r²SCAN+D3(BJ) run on monoclinic ordered W0.75Mo0.25S1.5Te0.5 (Pm, #6) finished: orientationally averaged effective hole mass (harmonic average) = 0.860 m_e
PBE run on tetragonal perovskite monostrontium ruthenate (I4/mcm, #140) finished: net magnetic moment μ = 0.4 μB/atom; vs experimental value: SrRuO3 (orthorhombic): saturation moment per atom = 0.28 μB (low temperature)
PET-OMAD-S+D3(BJ) (machine-learned potential) run on monoclinic GaN3Sc2 (C2/c, #15) finished: volume per atom = 10 Å³/atom
GFN1-xTB (tight binding) run on TaW3S2Se6 (Pm), +1.5% uniaxial strain along [001], other dimensions held finished: average DOS within approximately ±0.4 eV of the Fermi level = 0.276 states/eV per atom, E_strain = 0.882 meV/atom, σ_uniaxial (tensile > 0) = 1.018 GPa
SCAN run on cubic CoOs (Pm-3m, #221), cell parameters taken from FeCo finished: net magnetic moment μ = 0.9 μB/atom
r2SCAN run on monoclinic Cu2O2Pb (C2/c, #15), (010)-plane biaxial strain: -1.5% finished: cell parameter a = 8.024 angstrom, b lattice parameter = 8.522 angstrom, cell parameter along the c axis = 5.916 angstrom, density = 8.143 g/cm³, average nearest-neighbor distance = 1.930 angstrom, d_min(Pb–first shell) = 2.276 angstrom; vs experimental value: Cu2O2Pb (C2/c): a = 8.223, b = 8.289, c = 6.015 Å (diffraction, on the paper's own axes)
PBEsol run on monoclinic Ru6Ta5Ti (P2/m, #10), 3 GPa finished: calculated energy gap = 0.0 eV
MS2 run on hexagonal BFeV (P-62m, #189) (remark: doubtful) finished: maximum spin magnetic moment on a single atom = 0.517 μ_B
PBE0@PBE run on tetragonal NNbO (I41md, #109), 8 GPa finished: calculated minimum direct band gap = 3.428 eV; vs experimental value: NNbO (P21/c): optical gap = 2.1 eV (at an unstated temperature, on a film)
PBEsol run on cubic ordered PbTe0.25Se0.75 (Pm-3m, #221), -3.6% [111] uniaxial strain, lateral dimensions fixed finished: softest optical mode frequency at q = 0 (negative if unstable) = 17.21 1/cm
LDA run on SiGe3 (P-4m2) (remark: without LO-TO splitting) finished: highest phonon wavenumber at q = 0 (without LO–TO splitting) = 401 1/cm
PBEsol run on 4H-germanium, (0001)-plane biaxial strain: -4.5% finished: E_strain = 52.17 meV/atom, average in-plane stress (σ_xx + σ_yy)/2 (tensile > 0) = -8.703 GPa
PBEsol run on rhombohedral ordered HgS0.6Se0.4 (R-3m, #166) finished: volume per atom = 21 Å³/atom
MACE-MPA-0 (machine-learned potential) run on ilmenite cadmium metatitanate (R-3, #148), (0001)-plane biaxial strain: -2% finished: volume per atom = 12 Å³/atom; vs experimental value: unstrained CdTiO3 (R-3): volume = 11.85 Å³/atom (diffraction)
r2SCAN run on CaZrO3 (P4mm) finished: calculated minimum direct band gap = 4.447 eV
PBE run on Sr2N (R-3m), +1% uniaxial strain along [0001] finished: volume per atom = 31 Å³/atom
PBE run on monoclinic ordered Sn0.25Ge0.5625Si0.1875 (Cm, #8), (100)-plane biaxial strain: -1% finished: E_strain = 2.269 meV/atom, average in-plane stress (σ_xx + σ_yy)/2 (tensile > 0) = -1.327 GPa
PBE0@PBE run on tetragonal Hf2LaNaO6 (P4/mmm, #123), 6 GPa finished: calculated minimum direct band gap = 6.297 eV
PBEsol run on Li2NbOsN6 (R-3) finished: average DOS within approximately ±0.2 eV of the Fermi level = 0.593 states/eV per atom
PBE run on tetragonal As5Mn6Sr2 (I4/mmm, #139) finished: formation energy per atom = -0.5 eV/atom
r2SCAN run on hexagonal OP2V4 (P-6m2, #187) finished: average DOS within approximately ±0.2 eV of the Fermi level = 1.122 states/eV per atom
PBEsol run on L10 FeNi, -1% [110] uniaxial strain finished: volume per atom = 11 Å³/atom; vs experimental value: unstrained FeNi (P4/mmm): volume = 11.49 Å³/atom (diffraction)
PBE0@PBE run on wurtzite zinc monoselenide (P63mc, #186), (0001)-plane biaxial strain: +3% finished: calculated energy gap = 2.7 eV; vs experimental value: unstrained ZnSe (wurtzite, P63mc): band gap = 2.8 eV (0 K, direct)
PBEsol run on ZrSSe, sheet finished: calculated energy gap = 0.6 eV